Ni₂Sr (Fd-3m) by DFT-r2SCAN -> net magnetic moment 0.08 μB/atom
Mg₂Si (Pnma) by DFT-HSE06 -> calculated band gap 0.00 eV; vs measured: Mg2Si (antifluorite, Fm-3m): band gap = 0.77 eV (0 K)
NbKO₃ (Ima2) by DFT-r2SCAN -> formation energy -2.70 eV/atom; vs measured: NbKO3 (orthorhombic perovskite, Amm2): formation enthalpy = -1336 kJ/mol, or -2.769 eV/atom (powder, 298 K, oxide melt solution calorimetry with thermochemical cycle)
Mn(OH)Cl (Pnma) by r2SCAN+U+rVV10 -> calculated band gap 3.80 eV
NaMn2CrO6 (C2/c) by r2SCAN+U -> calculated band gap 1.77 eV
Lu3YO6 (R3) by DFT-HSE06 -> formation energy -3.64 eV/atom
AuLuGe (P6₃mc) by DFT-PBE -> density 12.05 g/cm³, energy above competing phases -45 meV/atom, cohesive energy 4.40 eV/atom, states at Fermi level 0.15 per eV per atom
WTeSe (Pm) by r2SCAN+rVV10 -> calculated band gap 0.99 eV
PbBaO₂ (Cc) by rev-vdW-DF2 -> net magnetic moment 0.00 μB/atom
CsPdO2 (Cmcm) by DFT-r2SCAN -> volume 24.1 Å³/atom
Mn₄CdO₅ (I-4) by r2SCAN+U -> volume 13.8 Å³/atom
O3-type CrNaS₂ (R-3m) by r2SCAN+rVV10 -> volume 17.6 Å³/atom; vs measured: volume = 17.77 Å³/atom (300 K, diffraction)